Calculated properties

tetragonal AlGaHgS4 (space group I-4) by r2SCAN -> Al–S nearest-neighbor distance 2.26 angstrom, Ga–S nearest-neighbor distance 2.28 angstrom, Hg–S nearest-neighbor distance 2.56 angstrom
wurtzite GeSi (space group P63mc) by r2SCAN -> 11 component of the elastic stiffness tensor in Voigt notation 179 GPa, 12 component of the elastic stiffness tensor in Voigt notation 44.4 GPa, 13 component of the elastic stiffness tensor in Voigt notation 26.4 GPa, 33 component of the elastic stiffness tensor in Voigt notation 205 GPa, 44 component of the elastic stiffness tensor in Voigt notation 50.9 GPa
K7SrLu2B15O30 (space group R32) by r2SCAN -> per-atom electron population of the occupied B(2p) states 1.1, B 2p-band center vs. VBM (occupied states) -4.66 eV, per-atom electron population of the occupied O(2p) states 5.0, O 2p-band center vs. VBM (occupied states) -2.64 eV
CdIr2F12 (space group C2/c) by r2SCAN -> mean Cd Bader volume 13.7 Å^3, mean Ir Bader volume 11.0 Å^3, mean F Bader volume 14.3 Å^3
AgPt3O6 (space group Cmmm) by r2SCAN -> formation energy from the elements -0.6 eV/atom
MgCdTeSe (space group I212121) by r²SCAN+rVV10 -> E_hull 83 meV atom⁻¹, cohesive energy E_c 3.00 eV/atom, D_calc 4.68 g/cm^3, formation energy per atom including spin-orbit coupling -0.907 eV/atom
triclinic AlH5C6OCl2 (space group P-1) by r²SCAN+rVV10 -> volume 13 Å³/atom [lab value: volume 12.94 Å³/atom (120 K, diffraction)]
monoclinic CaCo3Fe5O24Sr7 (space group Cm) by r²SCAN+U -> Sr 4d partial density of states at the Fermi level per eV per Sr atom 0.002, Ca 3d partial density of states at the Fermi level per eV per Ca atom 0.002, Co 3d partial density of states at the Fermi level per eV per Co atom 0.13, Fe 3d partial density of states at the Fermi level per eV per Fe atom 0.10, O 2p partial density of states at the Fermi level per eV per O atom 0.14